Computed values

| Crystal | Space group | System | Method | Remark | Result | observed |
|---|---|---|---|---|---|---|
| Sc2CoAl4Ge2 | I4/mmm | - | DFT-PBEsol | - | density of states within about 0.2 eV of the Fermi level 0.269 states/eV per atom; shear modulus (Hill average) 64.61 GPa; Young's modulus (Hill average) 160.6 GPa; elastic constant C11 206.9 GPa; elastic constant C12 51.71 GPa; elastic constant C13 49.79 GPa | - |
| Mg₂La₃In (1 1 0) surface | P4/mmm | 13.8 Å slab | r²SCAN+SOC | - | density of states within about 0.2 eV of the Fermi level 0.965 states/eV per atom | - |
| Ta₅Pd (1 1 0) surface | P4/mmm | 9.3 Å slab | HISS | - | density of states within about 0.2 eV of the Fermi level 0.707 states/eV per atom | - |
| YMnGe | - | (001)-cut slab, ≈14-Å-thick layer with the outermost Y substituted by Ga, indices in the ordered crystal's lattice basis | DFT-HSE06 | - | density of states within about 0.2 eV of the Fermi level 0.315 states/eV per atom; spin polarisation near the Fermi level -40.67 %; largest spin moment on one atom 3.830 μB | - |
| Ta₃MnRu₂ | - | (110)-cut slab, thickness: approx. 9 Å | TASK | doubtful | density of states within about 0.2 eV of the Fermi level 0.633 states/eV per atom | - |
| Ba₂Ag₂CoO₂Se₂ | I4/mmm | - | N12 | - | density of states within about 0.2 eV of the Fermi level 0.486 states/eV per atom; spin polarisation near the Fermi level -72.84 %; largest spin moment on one atom 1.879 μB | ordered moment 3.97 μB (for Co, 5 K, powder neutron diffraction) |
| SrAu₂AgZn₂ (101̄0) surface | P3̄m1 | 11.6 Å slab | DFT-PBEsol | doubtful | density of states within about 0.2 eV of the Fermi level 0.407 states/eV per atom | - |
| SrNbIr (1 0 0) surface | P4/nmm | 4.5 Å slab | r²SCAN+D3(BJ) | - | density of states within about 0.2 eV of the Fermi level 1.268 states/eV per atom | - |
| Hf5Zn | P4/mmm | (110) surface, 8.9 Å film | DFT (LDA) | - | density of states within about 0.2 eV of the Fermi level 1.327 states/eV per atom | - |
| full-Heusler MgPd₂Sb (1 1 0) surface | - | 4.6 Å slab | DFT (LDA) | - | density of states within about 0.2 eV of the Fermi level 0.432 states/eV per atom | - |
| ordered Zr₀.₂Ti₀.₈ (1 0 1) surface | I4/m | 10.5 Å slab | MS-B86bl | - | density of states within about 0.2 eV of the Fermi level 1.466 states/eV per atom | - |
| Ti₂NbZn (1 0 0) surface | I4/mmm | 5.9 Å slab | r²SCAN+SOC | - | density of states within about 0.2 eV of the Fermi level 1.200 states/eV per atom | - |